hexagonal TlSe (thallium monoselenide) in P63/mmc, no. 194 (under biaxial strain of +0.5% in the (0001) plane) was studied in r²SCAN, where its cell parameter a equals 5.151 Å, its unit-cell parameter c equals 5.826 Å, its density equals 7.028 g/cm3, its mean NN distance equals 2.913 Å, its minimum distance from Se to its nearest neighbors equals 2.913 Å and its distance from Se to its farthest first-shell neighbor equals 2.974 Å. Experiment gives unstrained TlSe (tetragonal, I4/mcm) a density of 8.2 g/cm³. Nd2Ni17C3 in R-3m was studied in GGA-PBE, where its cell parameter a equals 8.659 Å and its unit-cell parameter c equals 12.20 Å. orthorhombic SnO (stannous oxide) in Cmc21, no. 36 (under 1 GPa pressure) was studied in PBE+D3(BJ), where its cell parameter a equals 4.591 Å, its b-axis length equals 5.047 Å, its unit-cell parameter c equals 11.69 Å, its density equals 6.607 g/cm3, its mean NN distance equals 2.165 Å and its minimum distance from Sn to its nearest neighbors equals 2.165 Å. When SnO (Cmc21) is measured, a = 5, b = 5.72, c = 11.12 Å (diffraction, on the paper's own axes). When SnO (tetragonal, P4/nmm) at ambient pressure is measured, the density is 6.446 g/cm³ (273 K). Within GGA-PBEsol, tetragonal SrCaTi2O6 in P4mm, no. 99 (under biaxial strain of +1.2% in the (001) plane) is found to have a cell parameter a of 3.902 Å, a unit-cell parameter c of 7.743 Å, a density of 4.499 g/cm3, a mean NN distance of 2.046 Å and a strain perpendicular to the (001) plane of -1.227 %. tetragonal Sn2CO2 in I-4m2, no. 119 was studied in PBE+D3(BJ), where its cell parameter a equals 3.498 Å, its unit-cell parameter c equals 11.83 Å, its density equals 6.456 g/cm3 and its mean NN distance equals 2.042 Å. Li2ZnSnS4 in I-4 was studied in GGA-PBE, where its cell parameter a equals 5.684 Å, its unit-cell parameter c equals 10.86 Å, its density equals 3.089 g/cm3, its mean NN distance equals 2.393 Å and its min. NN distance for Sn equals 2.429 Å. In experiments on Li2ZnSnS4 (phase not stated), the density is 3.173 g/cm³ (calculated from X-ray cell). Within GGA-PBE, tetragonal LaTaTe in P4/nmm, no. 129 is found to have a cell parameter a of 4.007 Å, a unit-cell parameter c of 11.07 Å, a density of 8.361 g/cm3, a mean NN distance of 3.054 Å, a minimum distance from La to its nearest neighbors of 3.164 Å and a distance from La to its farthest first-shell neighbor of 4.007 Å. Within GGA-PBEsol, rhombohedral GaInN2 in R-3m, no. 166 (under biaxial strain of -2.4% in the (0001) plane) is found to have a cell parameter a of 3.063 Å, a unit-cell parameter c of 15.63 Å, a density of 8.340 g/cm3, a mean NN distance of 2.160 Å, a minimum distance from In to its nearest neighbors of 2.275 Å and a distance from In to its farthest first-shell neighbor of 2.275 Å. Within GGA-PBE, orthorhombic Dy3Co2Si2 in Pbcm, no. 57 is found to have a cell parameter a of 5.523 Å, a b-axis length of 7.604 Å and a unit-cell parameter c of 12.54 Å. Within GGA-PBE, tetragonal NdNi2Ge2 in I4/mmm, no. 139 is found to have a cell parameter a of 4.137 Å, a unit-cell parameter c of 10.00 Å, a density of 7.897 g/cm3 and a mean NN distance of 2.546 Å. As measured, NdNi2Ge2 (I4/mmm) has a = 4.115, c = 9.842 Å (CeAl2Ga2 type). rhombohedral BiSbSeTe2 in R3m, no. 160 was studied in PBE+D3(BJ), where its cell parameter a equals 4.244 Å, its unit-cell parameter c equals 29.53 Å, its density equals 7.193 g/cm3 and its mean NN distance equals 3.016 Å. RuPd2Ni3Si3 in Amm2 (+1.5% biaxial strain in the (001) plane) was studied in GGA-PBEsol, where its cell parameter a equals 3.670 Å, its b-axis length equals 10.16 Å, its unit-cell parameter c equals 5.967 Å, its density equals 8.569 g/cm3, its mean NN distance equals 2.324 Å and its minimum distance from Si to its nearest neighbors equals 2.252 Å.